Crystal	Space group	System	Theory	Computed minimum vertical band gap [eV]	measured
alpha-GeSe	Pnma	-1% uniaxial strain along [010]	HSE06 hybrid DFT	1.373	unstrained GeSe (Pnma): smallest direct gap = 1.15 eV (single crystal, room-temperature absorption)